Simulation summary

orthorhombic NbTa in Cmmm, orthorhombic
functional: GGA-PBEsol
volume: 17.6 Å³/atom

trigonal Cd₂MgS₄Zn in P3m1, trigonal
functional: DFT-LDA
theoretical band gap: 1.35 eV

wurtzite CGe, wurtzite starting geometry
functional: r2SCAN+D3(BJ)
remark: doubtful: it includes the strain energy of another functional's geometry
energy of formation: 0.31 eV/atom

HfN in P63/mmc
functional: PET-OMat-S (machine-learned potential)
volume: 11.7 Å³/atom
measured: HfN (Fm-3m): volume 11.53 Å³/atom (diffraction)

orthorhombic FeO₄Ti in C222, orthorhombic
functional: PET-OMat-S (machine-learned potential)
volume: 11.7 Å³/atom

Sr2ZrTiO6 in P4/mmm
functional: HSE
theoretical smallest direct gap: 3.976 eV

trigonal Se in P3₂21, trigonal
functional: vdW-DF-cx
volume: 24.2 Å³/atom
measured: volume 27.26 Å³/atom (diffraction)

cubic BrClTi in F-43m, cubic
functional: GGA-PBE
density: 4.001 g/cm³
mean distance to the nearest neighbour: 2.802 Å

monoclinic Al₇BN₈ in Pm, monoclinic
functional: PET-OMat-S (machine-learned potential)
volume: 10.0 Å³/atom

AlB2-type Si₂Th
functional: GGA-PBEsol
density of states within about 0.2 eV of the Fermi level: 0.521 states/eV per atom
mean Fermi velocity: 5.961 10⁵ m/s
shear modulus (Hill average): 52.27 GPa
Young's modulus (Hill average): 136.6 GPa
energy relative to the I41/amd structure: -8.42 meV/atom
Poisson's ratio (Hill average): 0.306

tetragonal O₄Sn₃Zn in P4mm, tetragonal
functional: rev-vdW-DF2
hole mass (harmonic mean over directions): 0.902 m_e

HfSTe, sheet
functional: GGA-PBEsol
remark: without LO-TO splitting
top optical phonon: 309 cm-1

tetragonal KNbO₈Rb₂ in I-42m, tetragonal
functional: GGA-PBEsol
energy of formation: -1.49 eV/atom

rhombohedral CdEuSTe in R3m, rhombohedral
functional: PET-OMat-S (machine-learned potential)
elastic constant C11: 44.14 GPa
elastic constant C12: 54.19 GPa
elastic constant C13: 30.22 GPa
elastic constant C33: 60.17 GPa
elastic constant C44: -3.46 GPa

tetragonal Al₄W in I4/m, tetragonal, biaxial ε∥ = +2.4%, (100) plane
functional: SCAN
remark: doubtful: the cells may differ in a second way, such as a distortion that only some of them made, so their differences needn't come from the stated change
density of states within about 0.2 eV of the Fermi level: 0.346 states/eV per atom

rhombohedral AlGa₂N₃ in R3, rhombohedral, biaxial ε∥ = +2.4%, (0001) plane
functional: HSE06@PBE
theoretical smallest direct gap: 3.301 eV
measured: AlGa2N3 (alloy, P63mc): band gap 4.09 eV (film, photoluminescence peak)

rhombohedral C₇Si₆Zr in R3m, rhombohedral
functional: GGA-PBE
mean electron mass: 0.84 m_e

InGa2AlSb4 in Pmm2
functional: GGA-PBEsol
theoretical smallest direct gap: 0.146 eV

rhombohedral N₅Nb₂Ti₃ in R-3m, rhombohedral
functional: PET-MAD-S 1.6 (machine-learned potential)
bulk modulus: 255 GPa

MnPtAs in F-43m, on the lattice of MnPtSb
functional: DFT-LDA
net moment: 1.36 μB/atom

rock-salt SeY in Fm-3m, cubic
functional: GGA-PBEsol
volume: 23.0 Å³/atom
measured: volume 23.76 Å³/atom (diffraction)

Na3SbS3 in R3c, at 2 GPa
functional: HSE06@PBE
theoretical band gap: 3.17 eV

trigonal SSeZn₂ in P3m1, trigonal, +1.5% uniaxial deformation along [11-20]
functional: HSE06@PBE
theoretical band gap: 2.33 eV

trigonal MgO₂Zn in P3m1, trigonal, +1.5% uniaxial deformation along [0001]
functional: PET-MAD-S 1.6 (machine-learned potential)
volume: 11.9 Å³/atom

Cu2AlSe2 in I4/mmm, on the lattice of Cu2TlSe2
functional: GGA-PBEsol
remark: without LO-TO splitting
top optical phonon: 187 cm-1

tetragonal HfO₄Si in P-42₁m, tetragonal
functional: DFT-LDA
hole mass (harmonic mean over directions): 2.129 m_e

monoclinic HfO₄Ti in Pc, monoclinic, at the lattice parameters of HfZrO₄
functional: GGA-PBEsol
remark: doubtful
mean electron mass: 3.62 m_e

orthorhombic FeNbO₄ in Cmmm, orthorhombic, biaxial ε∥ = -2%, (001) plane
functional: GGA-PBEsol
remark: not the ground state
largest spin moment on one atom: 3.718 μB
energy relative to the unstrained cell: 9.495 meV/atom
mean in-plane stress, positive in tension: -6.996 GPa

rhombohedral AlGa₂O₆Sc in R3, rhombohedral, biaxial ε∥ = -1.5%, (0001) plane
functional: DFT-LDA
mean electron mass: 0.41 m_e

monoclinic Ga₅InN₆ in Cm, monoclinic, +1% (001) biaxial strain, out-of-plane dimension fixed
functional: GFN1-xTB (tight binding)
energy relative to the unstrained cell: 1.839 meV/atom
mean in-plane stress, positive in tension: 2.102 GPa

cubic Ga₃Li in Pm-3m, cubic, biaxial ε∥ = -0.8%, (111) plane
functional: GGA-PBE
volume: 16.9 Å³/atom

TaSn2S3Se3 in P3m1, at 1.5 GPa
functional: PBE+D3(BJ)
density of states within about 0.2 eV of the Fermi level: 0.232 states/eV per atom